First-principles data

| Formula | Symmetry | System | Theory | Remark | Result | lab value |
|---|---|---|---|---|---|---|
| Ge2SeS | P21/c | - | HSE06 | - | computed direct gap Eg^dir 0.86 eV; computed fundamental gap including spin–orbit effects 0.85 eV | Ge2SeS (alloy, Pnma): smallest direct gap = 1.38 eV (polarised absorption and photoreflectance), band gap = 1.38 eV (polarised absorption and photoreflectance) |
| Sr7Ni2Pd15 | P-3m1 | - | r²SCAN | the magnetic order is undecided | maximum atomic magnetic moment μ_max 0.81 μ_B; volume magnetization μ0M 0.00 T; unsigned degree of spin polarisation at EF 0.00 %; FM stabilisation energy against the most favourable competing order -3 meV per magnetic atom | - |
| Fe3Ga5O12 | P-3m1 | - | HSE06 | - | average volume per atom 10 Å³ per atom | - |
| Th2Co2In | P4/mbm | - | r²SCAN | - | ΔHf -0.2 eV atom⁻¹ | - |
| Mn3Pd | Immm | - | r²SCAN | - | net magnetic moment μ 0.0 Bohr magnetons per atom | - |
| KCuTe | P63/mmc | - | r²SCAN | - | net magnetic moment μ 0.0 Bohr magnetons per atom | - |
| Fe3AsO6 | R-3 | - | r²SCAN+U | - | maximum atomic magnetic moment μ_max 3.70 μ_B; volume magnetization μ0M 0.00 T; FM stabilisation energy against the most favourable competing order -141.1 meV per magnetic atom | - |
| Ga2Ge3Bi5 | I4/mmm | - | r²SCAN+rVV10 | - | ΔHf 0.2 eV atom⁻¹ | - |
| CoPd5Si3 | Amm2 | double counting: fixed, bands: pbesol, kelvin: 600 | PBEsol+DMFT at 600 K with a fixed double counting, paramagnetic | - | DMFT spectral gap in the paramagnetic state 0.0 eV; DMFT mass renormalization 2.39; DMFT Sommerfeld coefficient per mole of formula units 40.6 mJ/(mol K²); largest long-lived local moment along one axis in paramagnetic DMFT 0.90 μ_B; largest DMFT instantaneous on-site magnetic moment (z component) 1.58 μ_B | - |
| CaNi3Se4 | Pm-3n | - | r²SCAN | - | ΔHf -0.6 eV atom⁻¹ | - |
| K2Nb3SbO11 | C2/c | - | r²SCAN | - | computed direct gap Eg^dir 3.64 eV | - |
| MnFeF6 | C2/c | - | r²SCAN+U | - | average volume per atom 17 Å³ per atom | - |
| BaNi3Se4 | C2/m | - | r²SCAN | - | ΔHf -0.8 eV atom⁻¹ | - |
| YCrS3 | R3c | - | r²SCAN | - | density 3.84 g/cm^3; energy above the convex hull of competing phases 106 meV/atom; E_coh per atom 4.91 eV atom⁻¹ | - |
| Ba2PF | Pnma | - | r²SCAN | - | average volume per atom 30 Å³ per atom | - |
| Zr2FeNi | Pmma | - | r²SCAN | - | average volume per atom 17 Å³ per atom | - |
| Mn3P2 | P-3m1 | - | r²SCAN | - | ΔHf -0.5 eV atom⁻¹ | - |
| La2Th3 | I4/mmm | - | r²SCAN+rVV10 | - | bulk elastic modulus 39 GPa | - |
| ZnNiSb2S5 | Pm | - | r²SCAN+rVV10 | - | maximum atomic magnetic moment μ_max 1.21 μ_B; volume magnetization μ0M 0.00 T; FM stabilisation energy against the most favourable competing order -82 meV per magnetic atom | - |
| Ag2ZnSiO4 | Pc | - | r²SCAN | - | ΔHf -1.6 eV atom⁻¹ | - |
| CsSc3In3(NO2)F20 | P-1 | - | r²SCAN | - | average volume per atom 16 Å³ per atom | - |
| SrCuAsF7 | P21/c | - | r²SCAN+rVV10 | - | maximum atomic magnetic moment μ_max 0.76 μ_B; volume magnetization μ0M 0.00 T; FM stabilisation energy against the most favourable competing order -1 meV per magnetic atom | - |
| spinel AgInCr4S8 | - | - | r²SCAN | - | maximum atomic magnetic moment μ_max 2.78 μ_B; volume magnetization μ0M 0.52 T; FM stabilisation energy against the most favourable competing order 5 meV per magnetic atom | - |
| V2O(PO4) | C2/c | - | PBE0 | - | computed band gap 1.9 eV | band gap = 0.48 eV (thermal activation of resistivity) |